Simulation summary

Calculations on MgZnSnO4 in Imma, No. 74 with r²SCAN yield a ΔEf of -2.13 eV per atom.

Calculations on stannite copper zinc silicon selenide with r2SCAN+rVV10 yield a ΔEf of -0.47 eV per atom.

With r²SCAN, we obtain for TaCo2B3 in Pnma, No. 62 a ΔEf of -0.50 eV per atom.

With HSE, we obtain for Sr6ScAl(BO3)6 in R-3, No. 148 a ΔEf of -3.00 eV per atom.

Calculations on Cs12K3Au4 in Im-3m, No. 229 with r²SCAN yield a ΔEf of -0.13 eV per atom.

Calculations on Ta8InC4 in C2/m, No. 12 with r²SCAN yield a ΔEf of -0.55 eV per atom.

Calculations on MgCu2 in P63/mmc with r²SCAN yield a ΔEf of -0.12 eV per atom. When MgCu2 (Fd-3m) is measured, the formation enthalpy is -34.79 kJ/mol (powder, solution calorimetry in liquid aluminium).

With r²SCAN, we obtain for Ti2In in P63/mmc (no spin) a ΔEf of -0.18 eV per atom.

Calculations on Sc3As2 in Pnma, No. 62 with r²SCAN yield a ΔEf of -1.31 eV per atom.

Calculations on La4Au3Ge in Pmm2, No. 25 with r²SCAN yield a ΔEf of -0.89 eV per atom.

With r²SCAN, we obtain for YNbN2 in P6_3/mmc, No. 194 a ΔEf of -1.65 eV per atom.

With r²SCAN, we obtain for GaAl2N3 in Cm, No. 8 a ΔEf of -1.30 eV per atom.